Computed values

Calculations on SrIrCoSi2 (I-4m2) with r2SCAN yield a V/N of 17 Å^3/atom.

When Ag4Sc (I4/m) is measured, the volume is 17.58 Å³/atom (diffraction). Calculations on Ag4Sc (I4/m) with HSE06 yield a V/N of 18 Å^3/atom.

With PET-OMat-S (machine-learned potential), we obtain for TaTiSi2 (Pmc21) a V/N of 15 Å^3/atom.

Calculations on 3R-Ta2CS2 (R-3m) with rVV10 yield a V/N of 16 Å^3/atom.